When BaAu2SiTe3Se in P1 (-0.8% uniaxial strain along [100]) is calculated with PBEsol, the volume is 30 Å³/atom.

We ran GAM on TlLi₂SbO₄ in I4̄2m (in the Li₂TlAsO₄ lattice) and found that its lowest optical phonon at the zone centre (negative if imaginary) is 83.08 cm⁻¹, its mean electronic relative permittivity is 4.379, its long-wavelength refractive index (mean over directions) is 2.093 and its birefringence (extraordinary less ordinary index) is -0.038.

When ZnBa₂O₂Cl₂ in C2/m is calculated with MACE-MPA-0 (machine-learned potential), the energy of formation is -2.4 eV/atom.

When ordered Mg₀.₂Cd₀.₈Se in I4̄ is calculated with HSE06, the computed smallest direct gap is 1.918 eV and the hole mass (harmonic mean over directions) is 0.327 m_e.

When Ge₂BO₃Br in P321 is calculated with PET-OMAD-S (machine-learned potential), the bulk modulus is 43 GPa.

When ordered Ge₀.₅Si₀.₅O₂ in C222₁ is calculated with r²SCAN (remark: without LO-TO splitting), the top optical phonon is 1120 cm-1.

When ordered Sc₀.₂Ga₀.₂Al₀.₆N in Imm2 is calculated with r²SCAN (remark: doubtful), the hole mass (harmonic mean over directions) is 1.005 m_e.

We ran LDA on GaInMg₂Sr in Fmm2 and found that its density of states within about 0.4 eV of the Fermi level is 0.483 states/eV per atom.

When Zn2Cu in P4/nmm (on the lattice of Ag2Cu) is calculated with AM05, the density of states within about 0.2 eV of the Fermi level is 0.306 states/eV per atom.

We ran r²SCAN on ScGe₂SbSe₂S₃ in Cm (remark: doubtful: the cell and its end members may not have kept one structure) and found that its energy of mixing from ScGe2SbSe5 and ScGe2SbS5 in the Cm structure is 4.105 meV/atom.

When Sc₄Ca₃O₉ in R3 is calculated with r²SCAN, the computed band gap is 4.5 eV.

We ran AM05 on Ge₄C in R3m (biaxially strained by +3% in the (0001) plane, cell otherwise fixed) and found that its density of states within about 0.2 eV of the Fermi level is 0.112 states/eV per atom.

We ran PBEsol on MgMoO4 in C2/c and found that its energy of formation is -2.3 eV/atom. As measured, MgMoO4 (C2/m) has a formation enthalpy of -1400 kJ/mol (298 K, Kubaschewski's thermochemical tables).

We ran HSE06 on InAuNb₃Hf in P1 and found that its computed band gap is 0.0 eV.

We ran r²SCAN on PdSrSi₃ in I4mm and found that its volume is 19 Å³/atom.

We ran MACE-MPA-0 (machine-learned potential) on LaOF in P4/nmm (on the lattice of PrOF) and found that its lowest optical phonon at the zone centre (negative if imaginary) is 89.42 cm⁻¹.

We ran r²SCAN on Al₂GaBSb₄ in Pmm2 and found that its density is 4.913 g/cm³, its mean distance to the nearest neighbour is 2.487 Å, its lattice constant a is 4.178 Å, its lattice constant b is 8.401 Å, its lattice constant c is 5.986 Å and its mean distance from the Sb site to its first shell of neighbours is 2.532 Å.

When RhCaSi₃ in I4mm is calculated with PBEsol, the bulk modulus is 112 GPa.

When HfBaAs₂ in P6₃/mmc is calculated with PET-OMat-S (machine-learned potential), the volume is 27 Å³/atom.

When Ir₂CuCr₃Zr₆ in Cmmm is calculated with r²SCAN, the energy of formation is -0.3 eV/atom.

We ran PET-MAD-S 1.6 (machine-learned potential) on Cd2InN in P63/mmc and found that its elastic constant C11 is 109.4 GPa, its elastic constant C12 is 57.00 GPa, its elastic constant C13 is 45.87 GPa, its elastic constant C33 is 95.73 GPa and its elastic constant C44 is -5.63 GPa.

When Ta₃V in P4/mmm is calculated with BLYP, the density of states within about 0.2 eV of the Fermi level is 1.684 states/eV per atom and the mean Fermi velocity is 4.102 10⁵ m/s.

We ran HSE06 on ordered Ga₀.₄Al₀.₆As₀.₆Sb₀.₄ in Imm2 and found that its energy of formation is -0.4 eV/atom.

We ran PBEsol on CaRbH₂F in P4/mmm and found that its elastic Debye temperature is 364.1 K.